DFT results

According to PET-OMAD-S (machine-learned potential), Ag3CuSe2 (R32, No. 155) has an atomic volume of 20 Å^3/atom.
According to r²SCAN, Ga2S3 (I41md, No. 109) (-1% strain applied along the [001] axis) has an atomic volume of 24 Å^3/atom. As measured, unstrained Ga2S3 (Cc) has a volume of 21.34 Å³/atom (294 K, diffraction).
At the r²SCAN level, CsCl-type RuAl shows an atomic volume of 13 Å^3/atom. Experiment gives it a volume of 13.39 Å³/atom (diffraction).
According to PET-OMat-S (machine-learned potential), Ta4Co3Ir3Al6 (Fmm2, No. 42) (Fmm2 site ordering, fraction of unlike pairs = 75%) has an atomic volume of 15 Å^3/atom.
At the rigid-ion Morse (force field) level, TiSi3O8 (P2/m) (+1.5% biaxial strain in the (001) plane) shows an atomic volume of 9 Å^3/atom.
According to r2SCAN+D3(BJ), C2As2F12N2Te4 (P21/c, No. 14) (at a pressure of 2 GPa) has an atomic volume of 17 Å^3/atom.
At the r²SCAN level, Al3Y3AgCuIn (P-6, No. 174) shows an atomic volume of 21 Å^3/atom.
At the PBEsol level, Fe5Ga2Al (I4/mmm, No. 139) (ferromagnetic order) shows an atomic volume of 11 Å^3/atom.
According to vdW-DF2, SrCdO2 (P4/mmm, No. 123) has an atomic volume of 17 Å^3/atom.
According to PBEsol, BeSiN2 (Pca21) has an atomic volume of 9 Å^3/atom. Experiment gives BeSiN2 (Pna21) a volume of 8.36 Å³/atom (diffraction).
According to HSE06, Sr4Te3 (R-3m, No. 166) (-2.4% strain applied along the [1-100] axis) has an atomic volume of 41 Å^3/atom.
According to PBEsol, cubic ScN has an atomic volume of 11 Å^3/atom. When it is measured, the volume is 10.94 Å³/atom (diffraction).
According to HSE06+D3, CS2 (P42/mnm, No. 136) has an atomic volume of 31 Å^3/atom.
According to r²SCAN, B2CS (I-42d, No. 122) has an atomic volume of 9 Å^3/atom.
According to r2SCAN+D3(BJ), C11H8BrN3O (P-1, No. 2) (at a pressure of 4 GPa) has an atomic volume of 9 Å^3/atom. Experiment gives C11H8BrN3O (P-1) at ambient pressure a volume of 11.07 Å³/atom (298 K, diffraction).
According to PBEsol, LaPdSi2 (Cmcm, No. 63) has an atomic volume of 19 Å^3/atom.
According to PBEsol, Sr2Os4GeP3 (Amm2, No. 38) has an atomic volume of 18 Å^3/atom.
At the LDA level, Ba2NbIrO6 (Fm-3m, No. 225) shows an atomic volume of 13 Å^3/atom.
At the r²SCAN level, Mo5Ru3Ni2 (Cm, No. 8) (at a pressure of 10 GPa) shows an atomic volume of 14 Å^3/atom.
At the SevenNet-l3i5 (machine-learned potential) level, IrGe4 (P3121, No. 152) (-1% strain applied along the [11-20] axis) shows an atomic volume of 18 Å^3/atom.
At the BEEF-vdW level, SrZn2YTe4 (P2/m, No. 10) shows an atomic volume of 31 Å^3/atom.
At the vdW-DF-C09 level, elpasolite Cs2AgBiCl6 (-2.25% isotropic strain within the (001) plane) shows an atomic volume of 30 Å^3/atom. Experiment gives unstrained Cs2AgBiCl6 (Fm-3m) a volume of 31.43 Å³/atom (293 K, diffraction).
According to r²SCAN, tetragonal TiIr has an atomic volume of 15 Å^3/atom. In experiments on it, the volume is 14.74 Å³/atom (diffraction).
According to BEEF-vdW, ZnP2 (R3m) has an atomic volume of 17 Å^3/atom. Measurements on ZnP2 (P43212) find a volume of 19.82 Å³/atom (diffraction).